L12 Ag3Mg: theory against experiment

### Lattice constant a
| source | value | notes |
|---|---|---|
| GGA-PBE | 4.161 Å | calculated |
| GGA-PBEsol | 4.079 Å | calculated |
| r²SCAN | 4.119 Å | calculated |
| lab | 4.109 Å | diffraction |

### Volume
| source | value | notes |
|---|---|---|
| revPBE | 18.68 Å³/atom | calculated |
| GGA-PBEsol | 16.97 Å³/atom | calculated |
| PET-OMAD-S (machine-learned potential) | 16.93 Å³/atom | calculated |
| PET-MAD-S 1.6 (machine-learned potential) | 17.6 Å³/atom | calculated |
| r²SCAN | 17.46 Å³/atom | calculated |
| AM05 | 17.27 Å³/atom | calculated |
| r²SCAN+rVV10 | 17.22 Å³/atom | calculated |
| EAM (force field) | 18.17 Å³/atom | calculated |
| GGA-PBE | 18.01 Å³/atom | calculated |
| DFT-LDA | 16.3 Å³/atom | calculated |
| RPBE | 18.64 Å³/atom | calculated |
| CHGNet 0.3.0 (machine-learned potential) | 18.13 Å³/atom | calculated |
| HSE | 17.9 Å³/atom | calculated |
| SevenNet-0 (machine-learned potential) | 18.15 Å³/atom | calculated |
| lab | 17.34 Å³/atom | diffraction |